[r2SCAN] Mn2KH5 [Cmmm]: density = 2.86 g/cm³, energy above competing phases = 64 meV/atom, cohesive energy = 2.45 eV/atom
[r2SCAN] Mn4IrPt2Ga [I-4m2]: density = 12.53 g/cm³, energy above competing phases = 99 meV/atom, cohesive energy = 4.77 eV/atom, states at Fermi level = 0.37 per eV per atom
[r2SCAN] CrTmGe [P-6]: density = 8.34 g/cm³, energy above competing phases = -8 meV/atom, states at Fermi level = 0.12 per eV per atom
[r2SCAN] GaMoLa [P4/nmm]: density = 7.46 g/cm³, energy above competing phases = 214 meV/atom, cohesive energy = 4.38 eV/atom, states at Fermi level = 0.44 per eV per atom
[r2SCAN+U+rVV10] SnCo2NiO6 [C2/m]: density = 6.25 g/cm³, energy above competing phases = 132 meV/atom
[r2SCAN] Ti2Hf5B2 [C2/m]: density = 10.81 g/cm³, energy above competing phases = 109 meV/atom, cohesive energy = 6.24 eV/atom, states at Fermi level = 0.90 per eV per atom
[r2SCAN+rVV10] Pb2ZrO5 [P21/c]: density = 8.60 g/cm³, energy above competing phases = 39 meV/atom, cohesive energy = 5.41 eV/atom
[r2SCAN] AlN [Pnma], spin-paired calculation: density = 2.89 g/cm³, cohesive energy = 5.69 eV/atom; vs experimental value: AlN (P63mc): density = 3.2 g/cm³ (theoretical density), cohesive energy = 5.85 eV per atom (with the zero-point energy taken out)
[r2SCAN] MgMn2NiAs2 [P-4m2]: density = 5.54 g/cm³, energy above competing phases = 199 meV/atom, cohesive energy = 3.41 eV/atom, states at Fermi level = 0.06 per eV per atom
[r2SCAN] Nb2Sr3As4 [R-3m]: density = 5.00 g/cm³, energy above competing phases = 301 meV/atom, cohesive energy = 4.11 eV/atom, states at Fermi level = 0.63 per eV per atom
[r2SCAN+rVV10] BiPtAlSe4 [Cmc21]: density = 7.11 g/cm³, energy above competing phases = 33 meV/atom, cohesive energy = 3.93 eV/atom
[r2SCAN] TcHfSb [F-43m]: density = 10.38 g/cm³, energy above competing phases = 297 meV/atom, cohesive energy = 5.23 eV/atom, states at Fermi level = 1.43 per eV per atom
[r2SCAN] Ni3Cr3V [Cm]: density = 7.69 g/cm³, energy above competing phases = 33 meV/atom, cohesive energy = 4.25 eV/atom, states at Fermi level = 0.54 per eV per atom
[r2SCAN] Ag4Ca3Si3 [Cmcm]: density = 5.22 g/cm³, energy above competing phases = 33 meV/atom, cohesive energy = 3.54 eV/atom, states at Fermi level = 0.28 per eV per atom
[r2SCAN] Bi2SrSiO6 [P2_1/c]: density = 6.87 g/cm³, cohesive energy = 5.07 eV/atom
[r2SCAN+U] V5MoO12 [I41md]: density = 4.95 g/cm³, energy above competing phases = 13 meV/atom, states at Fermi level = 0.22 per eV per atom
[r2SCAN+rVV10] Sc3BiO6 [P2_1/c]: density = 5.80 g/cm³, energy above competing phases = 44 meV/atom, cohesive energy = 6.46 eV/atom
[r2SCAN+rVV10] ZnSb2 [I41/amd]: density = 5.72 g/cm³, cohesive energy = 2.46 eV/atom, states at Fermi level = 0.068 per eV per atom
[r2SCAN] MnLiTe2 [P3m1]: density = 4.32 g/cm³, energy above competing phases = 175 meV/atom, cohesive energy = 2.91 eV/atom, states at Fermi level = 0.46 per eV per atom
[r2SCAN+rVV10] Ti4Te5 [P1]: density = 6.24 g/cm³, energy above competing phases = 131 meV/atom, cohesive energy = 4.31 eV/atom
[r2SCAN+U] MnCu3O4 [C2/m]: density = 5.75 g/cm³, energy above competing phases = 13 meV/atom
[r2SCAN] SrFe4Si2P2 [I4/mmm]: density = 5.64 g/cm³, energy above competing phases = 47 meV/atom, cohesive energy = 4.58 eV/atom, states at Fermi level = 0.28 per eV per atom
[r2SCAN] Ir2CoMn [P4/mmm]: density = 15.77 g/cm³, energy above competing phases = 26 meV/atom, cohesive energy = 5.77 eV/atom, states at Fermi level = 0.69 per eV per atom
[r2SCAN] Ga2InGe3 [Ama2]: density = 5.75 g/cm³, energy above competing phases = 52 meV/atom, cohesive energy = 3.23 eV/atom, states at Fermi level = 0.22 per eV per atom
[r2SCAN] Nb2La3Ge2 [Cmcm]: density = 6.69 g/cm³, energy above competing phases = 168 meV/atom, cohesive energy = 5.11 eV/atom, states at Fermi level = 0.71 per eV per atom
[r2SCAN] Al8Cr4Nb [I4/mmm]: density = 4.39 g/cm³, energy above competing phases = 154 meV/atom, cohesive energy = 3.93 eV/atom, states at Fermi level = 0.38 per eV per atom
[r2SCAN] CoSr4N3 [P-6m2]: density = 3.86 g/cm³, energy above competing phases = 231 meV/atom, cohesive energy = 3.74 eV/atom, states at Fermi level = 0.21 per eV per atom
[r2SCAN] AlIrO3 [R3m]: density = 8.85 g/cm³, energy above competing phases = 156 meV/atom, cohesive energy = 5.77 eV/atom
[r2SCAN] In2CaO4 [Cmcm]: density = 6.26 g/cm³, cohesive energy = 4.86 eV/atom
[r2SCAN+rVV10] MgMnFeS3 [P4/nmm]: density = 3.65 g/cm³, energy above competing phases = 59 meV/atom, cohesive energy = 4.29 eV/atom, states at Fermi level = 0.42 per eV per atom
[r2SCAN] MoHf3Mg [P4/mmm]: density = 10.53 g/cm³, energy above competing phases = 105 meV/atom, cohesive energy = 5.23 eV/atom, states at Fermi level = 1.18 per eV per atom
[r2SCAN+rVV10] MoSn3O6 [P6_322]: density = 5.56 g/cm³, energy above competing phases = 168 meV/atom, cohesive energy = 5.00 eV/atom